First-principles data

- hexagonal CdS, neutral Cd vacancy defect (Vac$_\text{Cd}$), 36 atoms per supercell: PBE+D3(BJ) (remark: doubtful: the moment doesn't fit the electron count, so bands are partly filled on this k-mesh) net spin moment of the cell 1.25 μB, largest spin moment on one atom 0.248 μB
- Hf$_{2}$GeSi$_{3}$N$_{8}$ (Cm): DFT (LDA) volume 10.2 Å³ per atom
- GaAl$_{2}$N$_{3}$ (P2), S replacing N (S$_\text{N}$) (next to 2 Al and 2 Ga), 1 in every 12 substituted: r2SCAN+D4 calculated widest gap near the Fermi level 2.919 eV, calculated gap between filled and empty levels 0.000 eV [experimental value: GaAl2N3 (alloy, P63mc): band gap 4.87 eV (film, optical transmittance and reflectance)]
- rock-salt BaTe (110), d$_{slab}$ = 22.6 Å: DFT-PBE surface energy 0.50 J/m²
- In$_{3}$GaSbP$_{3}$ (Amm2): DFT-PBEsol bulk modulus 63 GPa
- La$_{2}$NiSi$_{3}$ (11$\bar{2}$0) (P$\bar{6}$m2), d$_{slab}$ = 8.1 Å: SevenNet-l3i5 (machine-learned potential) surface energy 0.93 J/m²
- zinc-blende SiGe (110) (F$\bar{4}$3m), 11.7-Å-thick slab passivated with hydrogen: rSCAN ionization potential 4.66 eV
- Hf$_{3}$ZrO$_{8}$ (P$\bar{4}$2m): hybrid DFT (HSE06) calculated widest gap near the Fermi level 6.095 eV, calculated gap between filled and empty levels 6.095 eV
- Ca$_{2}$AsH (P4/mmm), S replacing As (S$_\text{As}$), 1 in every 8 substituted: DFT-PBEsol calculated gap between filled and empty levels 0.000 eV
- NbSiC$_{2}$ (P6$_{3}$mc): DFT (LDA) energy of formation 0.14 eV per atom
- TaZrTe$_{4}$ (P2/m): PBE+D3(BJ) energy of formation -0.59 eV per atom
- orthorhombic perovskite CaMnO$_{3}$ (100), d$_{slab}$ = 7.9 Å: DFT-PBEsol (remark: not the ground state) net moment 0.60 μB per atom
- SnGeSi$_{10}$ (Cm): DFT (LDA) mean electron mass 0.25 electron masses
- antifluorite Na$_{2}$Te (110), d$_{slab}$ = 15.5 Å: revPBE+D3(BJ) electron affinity 2.41 eV
- Rb2S3 (Cmc21), (100) surface, 11.0 Å film: DFT-PBEsol mean distance to the nearest neighbour 2.545 Å, distance between the film's outermost nuclei 10.53 Å, shortest distance between two atoms 2.064 Å
- ScSbSe$_{2}$Te (R3m): PBE+D3(BJ) (remark: doubtful: the gap is so narrow that the bands may be inverted) mean electron mass 0.77 electron masses
- In$_{2}$NP (11$\bar{2}$0) (P3m1), d$_{slab}$ = 7.8 Å: PBE+D3(BJ) (remark: doubtful: it includes the strain energy of another functional's geometry) surface energy 0.62 J/m²
- L10 PdNi (P4/mmm), (110) surface, 9.4 Å film: r2SCAN+rVV10 work function 5.01 eV
- 1T-SnSe$_{2}$, 2D sheet, 3 monolayers: PBE+D3(BJ) electron affinity 5.26 eV [experimental value: SnSe2 (P-3m1): electron affinity 5.18 eV (n-type)]
- rutile (TiO$_{2}$): DFT-PBEsol volume 10.4 Å³ per atom [experimental value: volume 10.38 Å³/atom (diffraction)]
- stannite Cu2CdGeSe4 (I-42m), (100) surface, 8.6 Å film: DFT-PBE ionization potential 5.29 eV
- CdMgTe$_{2}$ (P3m1): DFT-PBE energy of formation -0.66 eV per atom
- As$_{3}$P (10$\bar{1}$1) (R$\bar{3}$m), d$_{slab}$ = 5.4 Å: SCAN ionization potential 4.14 eV
- NaMgBO3 (C2/c), Li substituting for Na, 1 in 6: HSEsol calculated widest gap near the Fermi level 5.597 eV, calculated gap between filled and empty levels 5.597 eV
- TiSi (100) (Cmmm), d$_{slab}$ = 5.5 Å: DFT (LDA) work function 4.19 eV
- Lu$_{2}$IrAgBi$_{2}$ (R3m), Ru replacing Ir (Ru$_\text{Ir}$), 1 in every 4 substituted: DFT-PBEsol density of states within about 0.4 eV of the Fermi level 0.225 states/eV per atom
- AlSb (110) (F$\bar{4}$3m), d$_{slab}$ = 11.0 Å: DFT (r2SCAN) ionization potential 5.08 eV [experimental value: ionisation energy 5.22 eV (single crystal, (110) face, 2e+17 carriers per cm³, 300 K, p-type, photoemission threshold)]
- FeB-type HfSi (Pnma), neutral Si-on-Hf antisite, 32-atom cell, Si-rich: AM05 (remark: doubtful: it includes the strain energy of another functional's geometry) defect formation energy 2.12 eV
- Si4C3Ge (Pmm2), neutral Ge vacancy, 32-atom cell: DFT (LDA) density of states within about 0.4 eV of the Fermi level 0.082 states/eV per atom
- WSSe (P3m1), sheet, 1 layer: PBE+D3(BJ) hole mass (harmonic mean over directions) 0.469 m_e
- TiNbN$_{2}$ (11$\bar{2}$0) (P$\bar{6}$m2), d$_{slab}$ = 4.4 Å: DFT-PBE work function 3.80 eV
- InGaSSe (R3m), 2D sheet, 2 monolayers: PBE+D3(BJ) (remark: doubtful) ionization potential 6.18 eV